At the r2SCAN+rVV10 level, the FeTaTi2(110) surface in P4/mmm (10.5 Å thick film) shows a computed band gap of 0.00 eV.

According to hybrid DFT (HSE06), the In3Ir(010) surface in Cmcm (9.6 Å thick film) has a computed band gap of 0.00 eV. Experimentally, bulk In3Ir (P42/mnm) has a band gap of 0 eV (metallic, no gap).

At the PBEsol+DMFT level, CoIrGe4 in P4/mmm shows a computed band gap of 0.00 eV.

At the GAM level, the (10-10) surface of Pd2Ag7 in P-31m (12.8 Å film) shows a computed band gap of 0.00 eV.